{"formula": "NaO4Cl", "sg": "I-42m, #121", "xc": "hybrid DFT (HSE06)", "theoretical smallest direct gap [eV]": 8.538}
{"formula": "RhAsS", "sg": "P213, #198", "xc": "DD-RSH-CAM+SOC", "theoretical smallest direct gap [eV]": 2.052}
{"formula": "perovskite calcium tin oxide", "xc": "r²SCAN+D3(BJ)", "theoretical smallest direct gap [eV]": 3.465}
{"formula": "LiCd2GaSe4", "sg": "I-4, #82", "xc": "DFT (r2SCAN)", "theoretical smallest direct gap [eV]": 1.774}
{"formula": "ordered Sc0.25In0.25Ga0.5N", "sg": "P2/m, #10", "case": "ε_[001] = +2%, uniaxial", "xc": "GLLB-SC", "theoretical smallest direct gap [eV]": 1.975}
{"formula": "CaBi2O6", "sg": "P-31m, #162", "case": "(0001)-plane biaxial strain: +1%", "xc": "DFT (r2SCAN)", "theoretical smallest direct gap [eV]": 1.648}
{"formula": "ordered CdS0.5Se0.25Te0.25", "sg": "I-42m, #121", "xc": "hybrid DFT (HSE06)", "theoretical smallest direct gap [eV]": 1.571}
{"formula": "baddeleyite-type NbNO", "sg": "P21/c, #14", "case": "(010)-plane biaxial strain: +1%", "xc": "OFR2", "theoretical smallest direct gap [eV]": 1.942, "experimental value": "NbNO (P21/c): band gap 2.1 eV (film)"}